Simulation summary

| Formula | Symmetry | System | Functional | Remark | Result | observed |
|---|---|---|---|---|---|---|
| rock-salt TbS | - | - | Meep, on r²SCAN | - | wire grid polarizer contrast ratio at 365 nm 1.5 dB; transmission of the wire grid at 365 nm 59 % | - |
| YIr2P | I4_1/amd | - | r2SCAN meta-GGA | - | atomic volume 17.2 Å^3/atom | - |
| Ca2Cu3 | Cmce | - | r2SCAN meta-GGA | - | enthalpy of formation -0.10 eV per atom | - |
| ZrSn(BO3)2 | R-3 | - | r²SCANh | - | enthalpy of formation -2.63 eV per atom | - |
| (101) monoclinic Li2SnO3 surface | - | - | r2SCAN meta-GGA | - | surface energy σ 0.95 J m⁻² | - |
| clathrate-I Ge19Sb4I4 | - | - | r²SCAN0 | without LO-TO splitting | highest phonon wavenumber at q = 0 (without LO–TO splitting) 288 1/cm | - |
| Pd4AuB | C2/c | - | linear response in r²SCAN | - | e-ph coupling parameter λ from the r²SCAN meta-GGA 0.17 | - |
| Cd5Se4S | Imm2 | - | r²SCAN+rVV10 | - | κ_lat along the a axis at 300 K from the phonon Boltzmann equation in r2SCAN 4.97 W m⁻¹ K⁻¹; lattice thermal conductivity along the b axis at 300 K (BTE, r2SCAN) 4.12 W m⁻¹ K⁻¹; r2SCAN BTE lattice thermal conductivity along c at 300 K 5.29 W m⁻¹ K⁻¹; κ-weighted median phonon MFP (r2SCAN, BTE, 300 K) 125.9 nm; isotope-pure κ_ph at T = 300 K, averaged over directions (BTE, r2SCAN) 4.86 W m⁻¹ K⁻¹; four-phonon scattering rate of heat-carrying phonons normalized to their total rate at 300 K (Boltzmann equation, r2SCAN functional) 41.5 % | - |
| LaSb3O9 | Cmcm | - | r²SCAN+D4 | - | G 60 GPa; Young's modulus E 160 GPa | - |
| YSF | P6_3/mmc | - | HSE06 hybrid DFT | - | calculated minimum vertical gap between the valence and conduction bands 4.36 eV | - |
| Mg2VWO6 | P1 | - | HSE06, on the structure from r²SCAN+U+rVV10, of the electrons alone, at long wavelengths | - | double refraction 0.269; index of refraction (n) 2.280 | - |
| zinc-blende CdTe | - | temperature: 300 | Boltzmann equation in the hybrid HSE06 | - | mean phonon thermal conductivity at 300 K from Boltzmann transport with the HSE06 hybrid functional 6.83 W m⁻¹ K⁻¹; HSE06 lattice thermal conductivity along the least conductive direction at 300 K 6.83 W m⁻¹ K⁻¹; ratio of maximum to minimum directional lattice thermal conductivity at 300 K from the Boltzmann transport equation with HSE06 1.00; phonon ⟨Γ/ω⟩ at 300 K (HSE06, BTE) 2.19 % | thermal conductivity = 7.5 W/(m K) (300 K) |